Experimentally, undoped Sr3Ti2O7 (I4/mmm) has a band gap of 3.44 eV (powder, 295 K, diffuse reflectance). With DD-r2SCANH, we obtain for Ti-site Sn in Ruddlesden–Popper Sr3Ti2O7 (site fraction 1/8) a calculated maximum bandgap in the neighbourhood of the Fermi energy of 4.107 eV and a calculated energy separation between the highest filled and lowest empty states of 4.107 eV. With DFT-r2SCAN, we obtain for Te-site P (site 1 of 3) in Ag8SeTe3 (No. 1) (site fraction 1/6) a calculated maximum bandgap in the neighbourhood of the Fermi energy of 0.282 eV and a calculated energy separation between the highest filled and lowest empty states of 0.000 eV. With DFT-PBEsol, we obtain for C substituting for As in Sr3As2 (P-3m1) (1 in 12) a calculated maximum bandgap in the neighbourhood of the Fermi energy of 0.288 eV and a calculated energy separation between the highest filled and lowest empty states of 0.235 eV. Calculations on Sn substituting for Sb in Sr2SbBr (R-3m) (1 in 7) with DFT-r2SCAN yield a calculated maximum bandgap in the neighbourhood of the Fermi energy of 0.794 eV and a calculated energy separation between the highest filled and lowest empty states of 0.000 eV. Calculations on Te-site S in AuSbTe (No. 15) (site fraction 1/12) with DD-r2SCANH yield a calculated maximum bandgap in the neighbourhood of the Fermi energy of 0.769 eV and a calculated energy separation between the highest filled and lowest empty states of 0.769 eV. In the lab, undoped MgSe (zinc blende, F-43m) shows a band gap of 4.05 eV (300 K). With DFT-PBEsol, we obtain for Se-site Bi in zinc-blende magnesium selenide (No. 216) (site fraction 1/27) a calculated maximum bandgap in the neighbourhood of the Fermi energy of 1.234 eV and a calculated energy separation between the highest filled and lowest empty states of 0.000 eV. Calculations on AgHg2InSe4 (No. 121) with DFT-HSE06 yield a calculated maximum bandgap in the neighbourhood of the Fermi energy of 0.351 eV and a calculated energy separation between the highest filled and lowest empty states of 0.351 eV. Calculations on Se substituting for S (site 4 of 4) in RbIn5S8 (C2/m) (1 in 16) with HISS+SOC yield a calculated maximum bandgap in the neighbourhood of the Fermi energy of 2.700 eV and a calculated energy separation between the highest filled and lowest empty states of 2.700 eV.